Calculated properties

compound; symmetry; case; functional; remark; result; experiment
Ge2Si3O10; C2; -; PBEsol+D3; -; electron effective mass m* 0.92 mₑ; -
GaS; -; freestanding sheet, on the lattice of GaSe; PBEsol; -; "avg. NN distance r_NN 2.381 angstrom; geometric thickness (center to center of the outermost atoms) 4.452 angstrom; mean bond length between the S site and its 3 nearest neighbours 2.381 angstrom"; -
hcp Mg; No. 194; -; PBE; -; "electronic DOS in a window of about ±0.2 eV centered on the Fermi energy 0.432 states/eV per atom; directionally averaged bare plasma frequency 7.770 eV; basal-plane Drude plasma energy ħω_p 7.588 eV; bare c-axis plasma frequency ω_p,c 8.121 eV; direction-averaged ρλ 9.368 10⁻¹⁶ Ω m²; ab-plane ρ × λ 9.662 10⁻¹⁶ Ω m²"; -
HgLiTe; No. 62; -; LAK; doubtful: it includes the strain energy of another functional's geometry; formation energy per atom -0.29 eV/atom; -
Ge3Si; P3m1; +1.2% biaxial strain in the (0001) plane; Tersoff (force field); -; lowest zone-center optical phonon frequency (negative if imaginary) 78.28 cm-1; -
MnFe2Co; No. 65; +4.5% biaxial strain in the (100) plane, other dimensions held; rVV10; -; total magnetic moment per atom 1.87 μ_B/atom; -
TiNbO4; Pca21; -2.4% biaxial strain in the (100) plane; PBE; doubtful; "electronic DOS in a window of about ±0.4 eV centered on the Fermi energy 0.512 states/eV per atom; spin polarisation near the Fermi level 38.08 %"; -
BaMgHfTiO6; No. 47; -; PBEsol; -; "mass per unit volume 6.291 g/cm^3; avg. NN distance r_NN 2.134 angstrom; length of lattice vector a 4.009 angstrom; lattice parameter b 5.640 angstrom; lattice parameter c 5.650 angstrom; mean bond length between the Mg site and its 12 nearest neighbours 2.804 angstrom"; -
ordered GaSe0.75S0.25; No. 156; -2.4% biaxial strain in the (0001) plane; PBE+D3(BJ); -; "E_strained − E_unstrained 10.91 meV/atom; half-trace of the in-plane stress tensor (compression negative) -3.074 GPa"; -
Zr2SSeTe2; P3m1; +2% uniaxial strain along [1-100], other dimensions held; PBE+D3(BJ); -; computed band gap E_g 0.00 eV; -
HfZrN2; C2/m; -3.6% uniaxial strain along [010], other dimensions held; PBE; -; "electronic DOS in a window of about ±0.2 eV centered on the Fermi energy 0.297 states/eV per atom; E_strained − E_unstrained 23.34 meV/atom; tension-positive uniaxial stress -18.30 GPa"; -
MnI2; C2/m; +3.6% uniaxial strain along [010]; mBJ; doubtful; electron effective mass m* 1.67 mₑ; -
Ga8NAs4Sb3; P3m1; -; PBEsol; -; electronic DOS in a window of about ±0.4 eV centered on the Fermi energy 0.116 states/eV per atom; -
Sb2AsClI2; Pmc21; -; LDA; -; formation energy per atom -0.46 eV/atom; -
CaGa2P2; No. 194; +1.6% biaxial strain in the (0001) plane; PBE; -; lattice strain perpendicular to the (0001) planes -0.800 %; -
ordered PdSi0.25Ge0.75; No. 146; -; AM05; doubtful: it includes the strain energy of another functional's geometry; formation energy per atom -0.42 eV/atom; -
ordered Ge0.125Si0.875; No. 38; -; HSE06; -; computed minimum direct band gap 1.240 eV; -
ordered Na0.5Li0.5H; No. 123; -; PBEsol; -; V/N 11.1 Å^3/atom; -
rhombohedral BaTiO3; -; -; PET-OMat-S (machine-learned potential); -; V/N 13.6 Å^3/atom; volume 12.85 Å³/atom (diffraction)
Ba3Ti2SnO9; No. 65; -; r2SCAN; doubtful: it includes the strain energy of another functional's geometry; formation energy per atom -3.09 eV/atom; -
half-Heusler TiCoSb; No. 216; -2% biaxial strain in the (111) plane; PBEsol; -; static k value 29.6; -
Co2Pt3Si10; No. 139; at 1.5 GPa; PBEsol; -; V/N 14.3 Å^3/atom; -
wurtzite AlN; -; -; HSEsol; -; computed band gap E_g 5.32 eV; band gap 6.2 eV (2H, direct)
MgCu2Te3; No. 156; -; PBEsol; -; "mass per unit volume 5.481 g/cm^3; avg. NN distance r_NN 2.574 angstrom; length of lattice vector a 4.222 angstrom; lattice parameter c 20.96 angstrom; mean bond length between the Cu site and its 4 nearest neighbours 2.538 angstrom"; -
Ga4P2AsSb; No. 111; -; PBE+D3(BJ); -; "elastic modulus C13 47.22 GPa; elastic modulus C33 106.2 GPa; elastic modulus C44 53.10 GPa; VRH Poisson's ratio 0.241; empirically estimated Vickers hardness 6.287 GPa; polycrystalline longitudinal elastic wave velocity v_l 5.052 km s⁻¹"; -
Zr3SiO8; No. 38; -; LDA; -; computed minimum direct band gap 3.513 eV; -
Ba3CdTa2O9; No. 164; +1.5% biaxial strain in the (0001) plane, other dimensions held; SevenNet-0 (machine-learned potential); -; "E_strained − E_unstrained 6.146 meV/atom; half-trace of the in-plane stress tensor (compression negative) 4.195 GPa"; -
Pa; I4/mmm; -; r2SCAN+SOC; -; computed band gap E_g 0.00 eV; band gap 0 eV (a metal, no gap)
Ta3VO10; No. 38; -; HSEsol; -; computed band gap E_g 3.36 eV; -
PbSnCl4; -; freestanding sheet, +2% uniaxial strain along a shortest lattice vector; PBEsol; -; electron affinity (EA) 4.37 eV; -
T2-MgAl2C2; No. 164; -1.2% biaxial strain in the (0001) plane; PBE; -; "harmonic mean of the directional hole effective masses 0.611 mₑ; E_strained − E_unstrained 4.126 meV/atom; half-trace of the in-plane stress tensor (compression negative) -4.994 GPa"; -
WNiSi; No. 38; +3% shear strain between [010] and [100]; PBE; -; "electronic DOS in a window of about ±0.4 eV centered on the Fermi energy 0.611 states/eV per atom; E_strained − E_unstrained 4.043 meV/atom; τ_shear 3.409 GPa"; -